First-principles data

When Zr5CN4 in C2/m, monoclinic (+3% biaxial strain in the (001) plane, other dimensions held) is calculated with DFT (PBEsol), the electronic DOS in a window of about ±0.2 eV centered on the Fermi energy is 0.313 states/eV per atom, the strain-induced change in total energy is 39.22 meV atom⁻¹ and the average of the two in-plane principal stresses (tension taken as positive) is 16.39 GPa.
We ran PET-MAD-S 1.6 (machine-learned potential) on B1 RbF (-3% biaxial strain in the (110) plane, other dimensions held) and found that its strain-induced change in total energy is 10.24 meV atom⁻¹ and its average of the two in-plane principal stresses (tension taken as positive) is -2.625 GPa.
When a sheet of Mo3SSe5 is calculated with HSE06@PBE, the computed smallest direct gap is 2.027 eV.
When dhcp Al (+3% biaxial strain in the (0001) plane) is calculated with DFT (PBE), the softest optical mode frequency at q = 0 (negative if unstable) is 88.13 cm-1.
When Ti2PdZn in P4/mmm, tetragonal (+1% biaxial strain in the (001) plane) is calculated with DFT (PBEsol), the ε⊥ (normal to the (001) plane) is -1.629 %.
When InAlO3 in P6_3/mmc, hexagonal (+2% biaxial strain in the (10-10) plane) is calculated with DFT (LDA), the strain-induced change in total energy is 7.990 meV atom⁻¹ and the average of the two in-plane principal stresses (tension taken as positive) is 6.165 GPa.
When SnSi2 in I4/mmm, tetragonal (-0.75% biaxial strain in the (110) plane) is calculated with DFT (PBEsol), the atomic volume is 18.6 Å^3/atom.
We ran vdW-DF on Ga2NP in P3m1, trigonal and found that its electronic DOS in a window of about ±0.2 eV centered on the Fermi energy is 0.085 states/eV per atom.
As measured, MnTe (P63/mmc) has a smallest direct gap of 1.3 eV (NiAs type, approximate). When MnTe in P6_3/mmc, hexagonal is calculated with DFT (r2SCAN), the computed smallest direct gap is 0.859 eV.
In the lab, MgPb2TeO6 (Fm-3m) shows a volume of 12.72 Å³/atom (diffraction). When double perovskite MgPb2TeO6 in Fm-3m, cubic is calculated with CHGNet 0.3.0 (machine-learned potential), the atomic volume is 13.2 Å^3/atom.
We ran DFT (PBE) on Zn2SSe in P-4m2, tetragonal (+0.8% biaxial strain in the (110) plane) (remark: without LO-TO splitting) and found that its highest Γ-point phonon frequency is 270 cm-1.
We ran MACE-MPA-0+D3(BJ) (machine-learned potential) on cubic double perovskite Ba2BiSbO6 and found that its polycrystalline shear modulus in the Voigt-Reuss-Hill approximation is 58.82 GPa, its aggregate Young's modulus Y (VRH) is 153.4 GPa, its second-order elastic constant C11 is 252.3 GPa, its second-order elastic constant C12 is 69.58 GPa, its second-order elastic constant C44 is 43.47 GPa and its Hill-averaged Poisson ratio is 0.304.
When InAl3O6 in R-3, rhombohedral is calculated with DFT (PBEsol), the static dielectric constant ε0 is 10.5.
When γ-InSe is calculated with DFT (LDA), the polycrystalline shear modulus in the Voigt-Reuss-Hill approximation is 17.89 GPa, the aggregate Young's modulus Y (VRH) is 46.25 GPa, the second-order elastic constant C11 is 70.66 GPa, the second-order elastic constant C12 is 26.14 GPa and the second-order elastic constant C13 is 22.65 GPa.
We ran GW (G0W0 from LDA) on TiSiO4 in Cmmm (+1.6% biaxial strain in the (001) plane, other dimensions held) and found that its computed smallest direct gap is 2.774 eV.
We ran rev-vdW-DF2 on CTe3O in Cm, monoclinic and found that its density ρ is 6.136 g/cm^3, its nearest-neighbor distance averaged over all atoms is 2.251 angstrom, its unit cell dimension a is 14.35 angstrom, its unit-cell parameter b is 3.349 angstrom, its lattice parameter c is 9.478 angstrom and its angle between the a and c axes of the conventional cell is 102.4 degrees.
When GaAlAsSb in I2_12_12_1, orthorhombic is calculated with DFT (LDA), the effective mass of electrons is 0.12 m₀.
When DyLaNi2C4 in Amm2, orthorhombic (-1.2% biaxial strain in the (001) plane) is calculated with DFT (PBEsol), the electronic DOS in a window of about ±0.2 eV centered on the Fermi energy is 1.032 states/eV per atom, the spin polarization near the Fermi level is -69.16 %, the maximum site-projected spin moment is 4.708 Bohr magnetons, the strain-induced change in total energy is 3.159 meV atom⁻¹ and the average of the two in-plane principal stresses (tension taken as positive) is -3.267 GPa.
As measured, FePt (P4/mmm) has a density of 15.5 g/cm³ (equiatomic permanent-magnet alloy). When FePt in R-3m, rhombohedral is calculated with DFT (PBEsol), the density ρ is 15.40 g/cm^3, the nearest-neighbor distance averaged over all atoms is 2.659 angstrom, the unit cell dimension a is 2.690 angstrom, the lattice parameter c is 12.95 angstrom and the average distance from the Fe site to its 12 nearest neighbors is 2.675 angstrom.
When Li2BiNbO6 in Amm2 is calculated with B3LYP, the computed smallest direct gap is 2.164 eV.
When SnMoSSe3 in P3m1, trigonal is calculated with DFT (PBE) (remark: doubtful: it includes the strain energy of another functional's geometry), the ΔEf is -0.26 eV per atom.
When BaSc2HfO6 in R32, rhombohedral is calculated with DFT (r2SCAN), the effective mass of electrons is 0.54 m₀.
When PbZn2PSb in P4mm, tetragonal is calculated with DFT (PBEsol), the atomic volume is 24.5 Å^3/atom.
When Si3C2 in R3m, rhombohedral is calculated with GFN1-xTB (tight binding), the electronic DOS in a window of about ±0.2 eV centered on the Fermi energy is 0.204 states/eV per atom.